Calculated properties

* Hf4N [Pm-3m]: PBEsol (remark: without LO-TO splitting) highest zone-center phonon 507 cm-1
* CoGe2 [Cmce], +3% isotropic strain within the (100) plane: PBEsol (remark: without LO-TO splitting) highest zone-center phonon 283 cm-1
* Sc3RuAg2 [P4/mmm]: HSE06 density of states within about 0.2 eV of the Fermi level 0.509 states/eV per atom, shear modulus (Hill average) 43.49 GPa, Young's modulus (Hill average) 113.6 GPa, elastic constant C11 178.7 GPa, elastic constant C12 62.41 GPa, elastic constant C13 71.97 GPa
* PbCd5Te5S [R3]: r2SCAN hole mass (harmonic mean over directions) 0.735 m_e, shear modulus (Hill average) 9.52 GPa, Young's modulus (Hill average) 26.26 GPa, elastic constant C11 49.10 GPa, elastic constant C12 35.73 GPa, elastic constant C13 25.10 GPa
* CsVS2 [C2/c]: HSE06 magnetic moment 0.00 μB/atom
* BiSb3Nb4O16 [P1]: PBEsol (remark: doubtful: the cell isn't fully relaxed) formation energy -2.15 eV/atom
* SrAl4O7 [C2/c], uniaxially strained by -1% along [010]: rigid-ion Morse (force field) energy relative to the unstrained cell 0.511 meV/atom, uniaxial stress, positive in tension -1.313 GPa
* 2H-MoTe2, under an applied pressure of 1 GPa: HSE06 theoretical smallest direct gap 1.440 eV [measured: MoTe2 (P63/mmc) at ambient pressure: smallest direct gap 1.06 eV (spectroscopic ellipsometry)]
* Al3P2Bi [P-4m2]: vdW-DF-cx theoretical band gap 0.19 eV
* HfRu2B2 [I4/mmm], under an applied pressure of 8 GPa: HSE06 density of states within about 0.2 eV of the Fermi level 0.344 states/eV per atom
* Si7C [P-4m2], -0.5% isotropic strain within the (001) plane: PBEsol volume 17.1 Å³/atom
* VSnPtSe6 [Cm]: HSE06+D3(BJ) magnetic moment 0.21 μB/atom
* CoPt3 [Pm-3m], +1.5% isotropic strain within the (001) plane: PBEsol (remark: without LO-TO splitting) highest zone-center phonon 202 cm-1
* Sc2ZnPd [Fm-3m]: PBEsol volume 17.7 Å³/atom
* MAX-phase Mo2GaC: HSE03 theoretical band gap 0.00 eV [measured: band gap 0 eV (a metal, no gap)]
* LaZnSi [I-4m2]: r2SCAN+D4 density of states within about 0.2 eV of the Fermi level 0.576 states/eV per atom
* GaAlSb2 [Pmm2]: PET-MAD-S 1.6 (machine-learned potential) bulk modulus 50 GPa
* GaAl2PAs2 [I-4m2]: LDA (remark: doubtful) electron effective mass 0.34 m_e
* Rb2Li2CaZnSe4 [C222], [010]–[001] shear strain: +1.12%: GAM mean electronic relative permittivity 4.255, long-wavelength refractive index (mean over directions) 2.063
* Cu2AuIn [P4/mmm]: PET-OMat-S (machine-learned potential) (remark: without LO-TO splitting) highest zone-center phonon 178 cm-1
* Y2SnS [R-3m]: PBEsol (remark: without LO-TO splitting) highest zone-center phonon 320 cm-1
* AgSi [Immm]: HSE06 theoretical band gap 0.00 eV
* rutile GeO2 [P42/mnm], -0.8% uniaxial strain along [001]: revPBE0 theoretical band gap 4.57 eV [measured: unstrained GeO2 (rutile, P42/mnm): optical gap 5.35 eV (direct-allowed transition)]
* BeHg3S2Te2 [R3m], at the lattice parameters of BeCd3S2Te2: r2SCAN theoretical band gap 0.00 eV